crystal; symmetry; measured; method; remark; result
WZ indium(III) phosphide; -; InP (P63mc): band gap = 1.42 eV (nanostructure, 300 K, photoluminescence); HSE06; -; computed least direct gap 1.48 eV
GaSnO(BO3); P1; -; HSE06; -; computed least direct gap 3.92 eV
RhAsS; P2₁3, cubic; -; HSE06; -; computed least direct gap 2.27 eV
K₃TbCl₆; R3, rhombohedral; -; HSE06; 4f levels left out; computed least direct gap 6.82 eV
KH3Se2; Cm; -; HSE06; -; computed least direct gap 4.04 eV
CuTe₂Br; P2₁/c, monoclinic; optical gap = 1.2 eV (single crystal, 298 K, spectral reflectance); HSE06; -; computed least direct gap 1.58 eV
LuTiO₃I; C2/m, monoclinic; -; HSE06; -; computed least direct gap 2.89 eV
CaGeI₄; P2₁/m, monoclinic; -; HSE06; -; computed least direct gap 3.25 eV
CsGaSbBr₇; P2₁/m, monoclinic; -; r2SCAN+rVV10; -; computed least direct gap 3.28 eV
MgBeAlCl7; R3; -; r2SCAN+rVV10; -; computed least direct gap 6.08 eV
BaNdO(BO₃); Pmc2₁, orthorhombic; -; r2SCAN; 4f levels left out; computed least direct gap 3.74 eV
sodium azide; Pmmn, orthorhombic; NaN3 (F5_1, trigonal, R-3m): density = 1.846 g/cm³; HSE06; -; "computed least direct gap 5.83 eV; density 1.92 g/cm³; energy above competing phases 18 meV/atom"
NaRhS₂; R3m, rhombohedral; -; HSE06; -; computed least direct gap 2.14 eV
AcHS; P4/nmm; -; r2SCAN; -; computed least direct gap 0.94 eV
IrSiAs; Pmn2₁, orthorhombic; -; HSE06; -; computed least direct gap 0.85 eV
Zn₂Sb₃Br; C2/c, monoclinic; -; HSE06; -; "computed least direct gap 1.96 eV; density 5.40 g/cm³; energy above competing phases 35 meV/atom"